formula  space group  case  lab value  functional  remark  mean atomic volume [Å³ per atom]
BaAu2SiO3Se  P1  -  -  SevenNet-0 (machine-learned potential)  -  21
In3AuCa2  #8  -  -  PBEsol  -  25
γ-Si3N4  #227  +2.4% uniaxial strain along [001]  unstrained Si3N4 (P63/m): volume = 10.39 Å³/atom (150 K, diffraction)  LAK  -  8
Cu3Au3Ti2ZrHf3  #35  -1.2% uniaxial strain along [001]  -  r2SCAN  -  17
InSe  #12  -0.75% biaxial strain in the (100) plane  -  rVV10  doubtful: it relaxed to a cell whose proportions differ from the given one's by over 8%  28
AlIn2Sc2N5  #166  at 4.5 GPa  -  r2SCAN  -  11
Cd2SSe  #160  -3% biaxial strain in the (0001) plane  -  PBEsol  -  26
NiPtW  #129  -  -  PBEsol  -  14
ScNbO4  Cmc21  -  -  r2SCAN  -  13
YHfTiIr2  F222  -  -  HISS  -  20
PdK2O3  #12  -  -  HSE06  -  14
Pt4AlTa  #216  -  -  HSE06  -  16